DFT results

With HSE06, we obtain for Na₂AgTlF₆ (R3) (under biaxial strain of -1% in the (11-20) plane) a lattice parameter a of 5.842 Å, a cell length c of 15.42 Å, a ρ of 5.110 g/cm^3, an average nearest-neighbour interatomic distance of 2.212 Å, a shortest Na–X distance (X in the first shell) of 2.252 Å and a maximum distance from Na to its first-shell neighbors of 2.413 Å.
Calculations on LuAu₃As₂ (C2/m) with PBEsol yield a lattice parameter a of 15.62 Å, a unit-cell parameter b of 4.250 Å, a cell length c of 7.450 Å, a ρ of 12.90 g/cm^3, an average nearest-neighbour interatomic distance of 2.595 Å and a lattice angle β of the conventional cell of 107.7 °.
Calculations on Co₃Al₂ (R-3m) with r2SCAN yield a lattice parameter a of 4.941 Å, a cell length c of 18.17 Å, a ρ of 5.984 g/cm^3, an average nearest-neighbour interatomic distance of 2.460 Å, a shortest Al–X distance (X in the first shell) of 2.456 Å and a maximum distance from Al to its first-shell neighbors of 2.605 Å.
Calculations on TaTi₂O₆ (P312) with r2SCAN yield a lattice parameter a of 5.058 Å, a cell length c of 4.392 Å, a ρ of 6.361 g/cm^3 and an average nearest-neighbour interatomic distance of 1.997 Å.
Calculations on C₂Cl₄N₃P (Cmcm) with HSE06+D3 yield a lattice parameter a of 7.288 Å, a unit-cell parameter b of 12.87 Å, a cell length c of 8.765 Å, a ρ of 1.929 g/cm^3, an average nearest-neighbour interatomic distance of 1.553 Å and a shortest C–X distance (X in the first shell) of 1.306 Å.
Calculations on Cs₂LiCrH₆ (P-3m1) (magnetic moments reversed on every other (0001) plane) with r2SCAN yield a lattice parameter a of 6.260 Å, a cell length c of 4.997 Å, a ρ of 3.239 g/cm^3 and an average nearest-neighbour interatomic distance of 2.055 Å.
Calculations on C7H7NO3S (P-1) (at 6 GPa) with r2SCAN+D3(BJ) yield a lattice parameter a of 5.735 Å, a unit-cell parameter b of 7.049 Å, a cell length c of 7.532 Å, a ρ of 2.045 g/cm^3, an average nearest-neighbour interatomic distance of 1.177 Å and a shortest N–X distance (X in the first shell) of 1.222 Å. As measured, C7H7NO3S (P-1) has a = 6.152, b = 7.855, c = 7.994 Å (single crystal, 120 K, single-crystal X-ray diffraction, on the paper's own axes).
Calculations on La₂Au₃Al₄Ge (P-4m2) with r2SCAN yield a lattice parameter a of 4.461 Å, a cell length c of 10.39 Å, a ρ of 8.424 g/cm^3 and an average nearest-neighbour interatomic distance of 2.719 Å.
Calculations on Fe₅PdNi₆ (Cmmm) with PBEsol yield a lattice parameter a of 3.532 Å, a unit-cell parameter b of 10.65 Å, a cell length c of 7.100 Å, a ρ of 9.172 g/cm^3, an average nearest-neighbour interatomic distance of 2.468 Å and a shortest Ni–X distance (X in the first shell) of 2.454 Å.
With PBEsol, we obtain for Co2Pt2Ni3Al7 (P4/mmm) (-1% biaxial strain in the (001) plane) a lattice parameter a of 2.823 Å, a cell length c of 21.57 Å, a ρ of 8.435 g/cm^3, an average nearest-neighbour interatomic distance of 2.493 Å, a shortest Co–X distance (X in the first shell) of 2.449 Å and a maximum distance from Co to its first-shell neighbors of 2.468 Å.
With r2SCAN, we obtain for Pt₅Sn₂ (P4/mmm) ([110] axis strained uniaxially by -1%) a lattice parameter a of 4.001 Å, a cell length c of 7.649 Å, a ρ of 16.45 g/cm^3, an average nearest-neighbour interatomic distance of 2.735 Å, a shortest Sn–X distance (X in the first shell) of 2.704 Å and a maximum distance from Sn to its first-shell neighbors of 2.844 Å.
With r2SCAN, we obtain for Au₃Cu₇ (C2/m) ([100] axis strained uniaxially by +2.4%) a lattice parameter a of 13.92 Å, a unit-cell parameter b of 3.716 Å, a cell length c of 5.322 Å, a ρ of 12.80 g/cm^3, an average nearest-neighbour interatomic distance of 2.619 Å and a shortest Au–X distance (X in the first shell) of 2.600 Å.